Calculated properties

Compound & Symmetry & Theory & K0 [GPa] & expt. \\
\hline
ceria (CeO2) & - & optB88-vdW & 178 & bulk modulus = 230 GPa (fluorite, pressure derivative 4, diamond anvil cell compression) \\
scandium aluminate perovskite & Pnma, orthorhombic & LAK & 227 & bulk modulus = 232 GPa (orthorhombic perovskite, 298 K) \\
spherocobaltite (cobalt carbonate) & - & r2SCAN+D4, Reuss's bound, as under hydrostatic pressure & 133 & bulk modulus = 125 GPa \\
zinc-blende gallium phosphide & F-43m, cubic & r2SCANh & 90 & bulk modulus = 88.7 GPa \\
magnesite (magnesium carbonate) & R-3c, rhombohedral & DFT (PBEsol) & 111 & bulk modulus = 114 GPa (magnesite, single crystal, 298 K, adiabatic) \\
osbornite (titanium nitride) & - & revPBE & 267 & bulk modulus = 277 GPa \\
blue gold (AuIn2) & - & DFT (PBEsol) & 68 & - \\
NaOsO3 & Pnma & MS2 & 166 & bulk modulus = 152 GPa (orthorhombic perovskite, synchrotron XRD compression to 41 GPa) \\